monoclinic germanium phosphide (C2/m, monoclinic), sheet, layer count 1
functional: PBE+D3
computed lowest direct bandgap: 1.822 eV
experiment: bulk GeP (C2/m): band gap 0.9 eV

scheelite-type HfSiO4 (I41/a), (001) surface, 10.5 Å film
functional: HSE06@PBE
computed lowest direct bandgap: 6.655 eV

In3GaAlSb5 (R3m), (11-20) surface, 4.5 Å film
functional: DFT (r2SCAN)
computed lowest direct bandgap: 1.619 eV

β-germanium nitride (0001) surface (P6₃/m, hexagonal), 7.7 Å thin film
functional: DFT (LDA)
computed lowest direct bandgap: 0.794 eV

orthorhombic Zn₃SeTe₂ (100) surface (Imm2, orthorhombic), 8.4 Å thin film
functional: HSE06@PBE
computed lowest direct bandgap: 2.762 eV

trigonal InGaSe₂ (P-3m1, trigonal)
functional: PBE0@PBE
computed lowest direct bandgap: 1.757 eV

monoclinic InGaAlN₃ (001) surface (P2₁, monoclinic), 9.8 Å thin film
functional: DFT (r2SCAN)
computed lowest direct bandgap: 2.015 eV

galena (lead sulfide), (001) facet, 9.0 Å thin film
functional: DFT-PBEsol
computed lowest direct bandgap: 0.926 eV
experiment: bulk PbS (rocksalt, Fm-3m): smallest direct gap 0.41 eV (300 K)

anatase-type zirconia (100) surface, 8.1 Å thin film
functional: HSE06@PBE
computed lowest direct bandgap: 6.032 eV
experiment: bulk ZrO2 (monoclinic, P21/c): smallest direct gap 5.3 eV (electron energy loss spectroscopy)

monoclinic ScGa₂Al₃N₆ (C2/m, monoclinic)
functional: PBE0
computed lowest direct bandgap: 5.046 eV

trigonal MgCdTe₂ (11-20) surface (P3m1, trigonal), 9.1 Å thin film
functional: HSE06@PBE
computed lowest direct bandgap: 2.896 eV

zinc blende boron phosphide (F-43m, cubic)
functional: DFT-PBEsol
computed lowest direct bandgap: 3.374 eV
experiment: BP (F-43m): smallest direct gap 4.25 eV (film, photo- and electroreflectance)